DFT results

With DFT-LDA, we obtain for LiCa$_{4}$B$_{3}$N$_{6}$ (space group Im$\bar{3}$m, No. 229) a calculated largest spacing between adjacent energy levels near the Fermi level of 2.127 eV and a calculated E$_{LUMO}$ − E$_{HOMO}$ of 2.127 eV.

With hybrid DFT (HSE06), we obtain for the (100) surface of Ta$_{2}$NbMo$_{5}$ (space group I4/mmm, No. 139) (6.7 Å film) a density of states within about 0.2 eV of the Fermi energy of 0.909 states/eV per atom.

With r2SCAN+SOC, we obtain for the (100) surface of LaCuAlSi2 (space group I-4m2) (4.1 Å film) a calculated E$_{g}$ of 0.00 eV.

With hybrid DFT (HSE06), we obtain for substitutional Cd on the Ga site in La$_{2}$GaAl$_{5}$ (space group Amm2, No. 38) (1 in 4) a density of states within about 0.4 eV of the Fermi energy of 0.297 states/eV per atom.

With DFT (PBEsol), we obtain for cesium iodate (CsIO$_{3}$) (space group Pmn2$_{1}$, No. 31) an incompressibility of 24 GPa.

Calculations on the (11$\bar{2}$0) surface of Ba$_{2}$Zn$_{2}$O$_{2}$SeTe (space group P3m1, No. 156) (6.3 Å film) with HISS+SOC yield an electron affinity χ of 1.76 eV.

Calculations on a neutral Ge vacancy in tetragonal GeP (space group I4mm) (32-atom cell) with DFT (r2SCAN) yield an avg. 1NN radial relaxation around the defect (+ outward, − inward) of 0.053 angstrom and a maximum atomic displacement in the host lattice of 0.219 angstrom.

Calculations on neutral Sn on the Si site (site 5 of 6) in SnSi$_{3}$C$_{2}$Ge$_{2}$ (space group Pm, No. 6) (32-atom cell) with HSEsol yield a density of states within about 0.4 eV of the Fermi energy of 0.049 states/eV per atom.

With SCAN+rVV10, we obtain for a (100) thin film of SrPdAuAs$_{2}$ (about 9 Å thick (on the ordered crystal's own axes)) an E$_{vac}$ − E$_{F}$ of 4.12 eV.

Calculations on Ti$_{4}$CrCN$_{4}$ (space group R$\bar{3}$m, No. 166) with hybrid DFT (HSE06) yield a largest atomic spin magnetic moment of 2.469 Bohr magnetons.

Calculations on Cu substituting for Zn (site 2 of 2) in Zn3Ta2O8 (space group C2/c) (1 in 6) with WC (remark: doubtful: it includes the strain energy of another functional's geometry) yield a ΔE$_{sub}$ of 2.79 eV.

Calculations on the (100) surface of BaPdCuSb$_{2}$ (space group P4/nmm, No. 129) (4.7 Å film) with PBEsol+DMFT yield a max. long-lived d moment (PM state) of 0.021 Bohr magnetons, a largest instantaneous d-shell moment m$_{inst}$ of 0.687 Bohr magnetons and a quasiparticle mass enhancement of 1.009.

With DFT (r2SCAN), we obtain for substitutional Ga on the Au site in Au$_{2}$Cu (space group I4/mmm, No. 139) (1 in 18) a lattice constant a of 2.917 angstrom, a cell parameter along the c axis of 10.90 angstrom, an average distance from the dopant site to its 12 nearest neighbors of 2.797 angstrom and a change in average atomic volume of -0.575 %.

Calculations on RuCo2Pt2Al5 (space group Amm2) with DFT (r2SCAN) yield a crystallographic density D$_{x}$ of 9.562 g/cm³, an average distance from each atom to its closest neighbor of 2.491 angstrom, a lattice constant a of 3.132 angstrom, a cell parameter along the b axis of 4.061 angstrom, a cell parameter along the c axis of 20.32 angstrom and a mean separation ⟨d⟩ between platinum and its 8 closest neighbors of 2.621 angstrom.

With DFT (PBEsol), we obtain for the (110) surface of Fe4CoPt2Ni (space group P4mm) (3.8 Å film) an E$_{vac}$ − E$_{F}$ of 4.99 eV.

With r2SCAN+D3(BJ), we obtain for neutral Ti on the Ta site in K$_{3}$TiTa$_{2}$O$_{9}$ (space group P$\bar{3}$m1, No. 164) (30-atom cell, from the pure elements) a defect formation energy of 2.43 eV.

Calculations on the (100) surface of In$_{5}$GaP$_{6}$ (space group C2, No. 5) (6.2 Å film) with DFT (r2SCAN) yield an E$_{vac}$ − E$_{VBM}$ of 5.39 eV.

With MACE-MPA-0+D3(BJ) (machine-learned potential), we obtain for double perovskite La$_{2}$NiTiO$_{6}$ a VRH shear modulus G of 78.44 GPa, a VRH-averaged elastic modulus E of 204.5 GPa, a Poisson's ratio from the Hill-averaged bulk and shear moduli of 0.304, a longitudinal wave speed c$_{L}$ in a polycrystal of 6.520 km s⁻¹, a transverse elastic wave velocity in the polycrystal of 3.463 km s⁻¹ and a Debye temperature from elastic constants of 500.5 K.

Calculations on FeCo$_{11}$Ni$_{3}$Cu$_{3}$ (space group P3, No. 143) (far pair) with AM05 yield a density of states within about 0.4 eV of the Fermi energy of 0.999 states/eV per atom, a DOS spin polarization near E$_{F}$ of -58.14 %, a net spin magnetisation per cell of 44.3 Bohr magnetons and a largest atomic spin magnetic moment of 2.474 Bohr magnetons.

With N12, we obtain for the (11$\bar{2}$0) surface of ScInAl (space group P$\bar{6}$m2, No. 187) (13.9 Å film) a surface energy per unit area of 1.13 J/m².

With r2SCAN+D4, we obtain for the (100) surface of Cd3Zn2S5 (space group C2) (13.4 Å film) a calculated E$_{g}$ of 1.48 eV.

Calculations on the (100) surface of CaAg$_{2}$SnS$_{4}$ (space group I$\bar{4}$2m, No. 121) (12.2 Å film) with r2SCAN+D3(BJ)-ATM yield an electron affinity χ of 4.08 eV.

With MACE-MPA-0 (machine-learned potential), we obtain for substitutional Hf on the vanadium site in L12 VPt$_{3}$ (1 in 8) a ΔE$_{sub}$ of -2.17 eV.

Calculations on the (100) surface of NbW (space group P4/nmm, No. 129) (11.3 Å film) with hybrid DFT (HSE06) yield an E$_{vac}$ − E$_{F}$ of 4.70 eV.

Calculations on MgZrAg (space group P4/nmm, No. 129) with DFT (PBEsol) yield a lowest q = 0 optical phonon frequency ν$_{opt}$ (minus sign if imaginary) of 79.76 1/cm.

Calculations on In substituting for Sn in U2Fe2Sn (space group P4/mbm) (25% In) with DFT (r2SCAN) yield a lattice constant a of 7.258 angstrom, a cell parameter along the c axis of 3.309 angstrom, an average distance from the dopant site to its 14 nearest neighbors of 3.100 angstrom and a change in average atomic volume of -0.073 %.

With MACE-MPA-0 (machine-learned potential), we obtain for magnesium zirconate (MgZrO$_{3}$) (space group R$\bar{3}$, No. 148) a formation energy per atom of -3.21 eV atom⁻¹.

Calculations on the (010) surface of CuPtSb (space group Cmce, No. 64) (12.0 Å film) with hybrid DFT (HSE06) yield a density of states within about 0.2 eV of the Fermi energy of 0.424 states/eV per atom.

Calculations on TaTi$_{3}$Cu$_{6}$Ga$_{2}$ (space group Cm, No. 8) with v2-sregTM yield a magnetization M of 0.28 μB/atom.

With hybrid DFT (HSE06), we obtain for NdZnAsO (space group P4/nmm, No. 129) (remark: doubtful) a calculated E$_{g}$ of 1.55 eV. As measured, it has a band gap of 1.9 eV (optical).

Calculations on a neutral Pd vacancy (next to 2 Co, 6 Ni and 5 Pd) in Co$_{3}$Pd$_{2}$Ni$_{5}$ (space group Cm, No. 8) (30-atom cell, from the pure elements) with r2SCAN-L (remark: doubtful: it includes the strain energy of another functional's geometry) yield a defect formation energy of 1.27 eV.

With DFT (r2SCAN), we obtain for Ca substituting for La in La2Pt4Ga3Al (space group P-4m2) (1 in 8) a ΔE$_{sub}$ of 0.62 eV.